First-principles data

TaTi2Cu4BiO12 in No. 1 | r²SCAN+U | E_f: -2.01 eV per atom
Sc3HfSi4O13N in C2/m | r2SCAN | E_f: -3.27 eV per atom
FeMg2H6 in No. 225 | r2SCAN | E_f: -0.32 eV per atom [experiment: formation enthalpy = -232 kJ/mol (from the van 't Hoff equation)]
Ti2CdCaO6 in No. 11 | r²SCANh | E_f: -3.01 eV per atom
RbLi2I2Br in Pnma | r²SCAN+rVV10 | E_f: -1.57 eV per atom
Hg8Na in No. 191 | r2SCAN | E_f: -0.08 eV per atom
LiNa2K5Si8 in No. 4 | r2SCAN | E_f: -0.12 eV per atom
RhNa9Si6O18 in No. 146 | r²SCAN+rVV10 | E_f: -2.41 eV per atom
ThBiLa3O4Te in No. 99 | HSE06 | E_f: -2.99 eV per atom
Ni4Co3LiSi14 in No. 146 | r2SCAN | E_f: -0.39 eV per atom
Sc2SbTe in P4/mmm | r²SCAN+rVV10 | E_f: -1.25 eV per atom
Hg3CuPd5 in No. 65 | r2SCAN | E_f: -0.18 eV per atom
Ag5Ru6Li2Ge2Si3 in No. 123 | r2SCAN | E_f: -0.26 eV per atom
B3 AlP | r2SCAN | E_f: -0.76 eV per atom [experiment: formation enthalpy = -166.5 kJ/mol (single crystal, 298 K)]
Ni2AsO4Cl in No. 141 | r²SCAN+U | E_f: -1.25 eV per atom
GaP in No. 58 | r2SCAN | E_f: -0.48 eV per atom [experiment: GaP (F-43m): formation enthalpy = -24 kcal/mol (298 K)]